Compound & Space group & System & experimental value & Theory & V/N [A^3/atom] \\
\hline
KCdIrH6 & F-43m & - & - & PET-MAD-S 1.6 (machine-learned potential) & 10.8 \\
K3YI6 & R-3 & - & - & LAK & 47.6 \\
Ta4MoW & Cmmm & - & - & DFT (r2SCAN) & 17.2 \\
Hf3TaN4 & P-6m2 & - & - & r2SCAN-L & 11.3 \\
Nb2FePtSn2 & I-42d & - & - & r2SCAN+rVV10 & 18.7 \\
Sr2MgAg & R3m & - & - & hybrid DFT (HSE06) & 39.6 \\
TiNi2 & Fd-3m & [001] axis strained uniaxially by -1.6% & - & DFT (LDA) & 11.6 \\
BaSrIr2Ge6 & Amm2 & - & - & SOGGA11 & 21.3 \\
BaHfV2O8 & P-3m1 & -1% biaxial strain in the (10-10) plane & - & DFT (PBEsol) & 16.2 \\
YRu2SiP & I4mm & - & - & DFT (PBEsol) & 15.7 \\
TaAl4 & I4/m & - & - & DFT (LDA) & 15.7 \\
SrCa3Au4Sb4 & Fmm2 & - & - & PET-OMAD-S (machine-learned potential) & 25.3 \\
CaMg3Si2 & Pn-3m & - & - & PET-OMAD-S (machine-learned potential) & 23.4 \\
MgIn2Se4 & Fd-3m & - & - & DFT (r2SCAN) & 26.0 \\
HfAg5 & P4/mmm & biaxially strained by +1% in the (001) plane & - & HSEsol & 17.7 \\
Li4TiS4 & I-42m & - & - & DFT (PBEsol) & 20.2 \\
Ba3La4Se9 & R3 & - & - & SevenNet-l3i5 (machine-learned potential) & 36.5 \\
BaPbHfZrO6 & Cm & - & - & DFT (PBEsol) & 14.4 \\
PbHgSeTe & P-6m2 & - & - & r2SCAN+rVV10 & 38.0 \\
TiAg3 & P63/mmc & biaxially strained by -1% in the (0001) plane & - & DFT (PBEsol) & 16.4 \\
Sc2AlF9 & P-3m1 & - & - & DFT (r2SCAN) & 14.7 \\
TiIrRhPt & Pmmm & [100] axis strained uniaxially by +1.5% & - & hybrid DFT (HSE06) & 14.2 \\
Zr2Ag3 & P4/nmm & biaxially strained by -1% in the (100) plane & - & hybrid DFT (HSE06) & 19.3 \\
Ba2Fe2Rh2As3P & C2 & - & - & DFT (PBEsol) & 19.5 \\
PdCu2Sn2 & P-6m2 & - & - & HSE12s & 18.2 \\
γ-nickel orthosilicate & - & biaxially strained by +1.6% in the (110) plane & unstrained Ni2SiO4 (Fd-3m): volume = 9.30 Å³/atom (296 K, diffraction) & DFT (r2SCAN) & 9.5 \\
Ga4BP4Sb & R3m & at 9 GPa & - & HSE12s & 18.4 \\
Mg3Zn3S2Se4 & Cm & - & - & DFT (PBEsol) & 23.1 \\
phosphorus & P2/m & [010] axis strained uniaxially by +1% & unstrained P (Cmce): volume = 19.03 Å³/atom (293 K, diffraction) & rVV10 & 20.9 \\
NiAl2 & Cmcm & - & - & DFT (r2SCAN) & 13.1 \\
Lu2S2Te & Immm & - & - & optB88-vdW & 28.0 \\
tetragonal YOF & P4/nmm & - & YOF (R-3m): volume = 13.10 Å³/atom (diffraction) & DFT (LDA) & 12.7 \\